PtTe2 [P-3m1] was studied in DFT-LDA, where its V/N equals 23.5 Å³/atom. When it is measured, the volume is 24.43 Å³/atom (diffraction).
Within revPBE, PbSi3Ge4 [#156] (-1.5% (0001) biaxial strain) is found to have an electronic density of states near the Fermi level (within about 0.4 eV) of 0.161 states/eV per atom.
Nb2O5 [P2/m] was studied in GGA-PBE, where its V/N equals 14.1 Å³/atom. Experiment gives Nb2O5 (C2/c) a volume of 11.91 Å³/atom (diffraction).
Within DFT-LDA, KNaSe [P4/nmm] is found to have a GH of 11.06 GPa, a Hill Young's modulus EH of 28.80 GPa, a second-order elastic constant C11 of 38.39 GPa, a second-order elastic constant C12 of 18.03 GPa and a second-order elastic constant C13 of 15.59 GPa.